PW91 gives SiGe (No. 164) a volume of 22.0 Å^3/atom.
GFN1-xTB (tight binding) predicts that InGa₆AlN₈ (No. 8) (-1.5% uniaxial strain along [100]) has a volume of 13.3 Å^3/atom.
MACE-MPA-0 (machine-learned potential) predicts that Zn2SSe (Cm) has a volume of 22.0 Å^3/atom.
SevenNet-l3i5 (machine-learned potential) predicts that ZnTe (F-43m) has a volume of 29.6 Å^3/atom. As measured, it has a volume of 28.22 Å³/atom (diffraction).
PBE gives Nb₂Se₃ (No. 11) (+1.2% uniaxial strain along [100]) a volume of 20.7 Å^3/atom. When unstrained Nb2Se3 (P21/m) is measured, the volume is 20.02 Å³/atom (diffraction).
PET-OMAD-S (machine-learned potential) predicts that RuCu₂Al₆ (No. 139) (+3% biaxial strain in the (001) plane) has a volume of 16.5 Å^3/atom.
vdW-DF-cx gives Ba3Mo2O7 (I4/mmm) (-3% biaxial strain in the (110) plane) a volume of 14.0 Å^3/atom.
LDA gives Ge₇Si (No. 12) (-0.5% biaxial strain in the (001) plane) a volume of 21.3 Å^3/atom.
PET-OMAD-S (machine-learned potential) gives YScSi₂O₇ (No. 5) (-1% biaxial strain in the (001) plane) a volume of 12.0 Å^3/atom.
LDA predicts that Zn4TeSSe2 (P3m1) (+1% biaxial strain in the (0001) plane) has a volume of 22.2 Å^3/atom.
PET-OMAD-S (machine-learned potential) gives HfTa₂Si₆ (No. 21) a volume of 14.8 Å^3/atom.
PBE gives BiTaSe₄ (No. 88) a volume of 28.3 Å^3/atom.
bond-order (force field) gives CdZnTe₂ (No. 156) (-1.5% biaxial strain in the (0001) plane) a volume of 30.1 Å^3/atom.
PBE predicts that Li₂In₃Sn₂Pb (No. 47) (-0.75% biaxial strain in the (001) plane) has a volume of 25.0 Å^3/atom.
MACE-MPA-0 (machine-learned potential) gives Ag₂PdO₂ (No. 71) a volume of 14.4 Å^3/atom. In the lab, it shows a volume of 13.56 Å³/atom (diffraction).
r2SCAN gives hcp Cu a volume of 11.5 Å^3/atom. Experimentally, Cu (Fm-3m) has a volume of 11.58 Å³/atom (diffraction).
SevenNet-0 (machine-learned potential) predicts that MgGeSi2N4 (I-4) (remark: doubtful: it relaxed to a cell whose proportions differ from the given one's by over 8%) has a volume of 11.5 Å^3/atom.
LAK gives Ta6NbC7 (R-3m) a volume of 11.4 Å^3/atom.
PBE+U gives MgMnCr₄O₈ (No. 119) a volume of 11.1 Å^3/atom.
PBEsol gives MgZn₃Se₂Te₂ (No. 156) (+2.4% biaxial strain in the (0001) plane) a volume of 27.0 Å^3/atom.
SevenNet-0 (machine-learned potential) predicts that ZrSi₅C₃Ge₃ (No. 156) has a volume of 16.4 Å^3/atom.
PBEsol predicts that TiOsP (No. 189) (-2% biaxial strain in the (10-10) plane) has a volume of 13.3 Å^3/atom.
rSCAN predicts that Rb₂CuInF₆ (No. 225) has a volume of 15.7 Å^3/atom.
PBEsol gives ZrTiN₂ (No. 10) a volume of 10.6 Å^3/atom.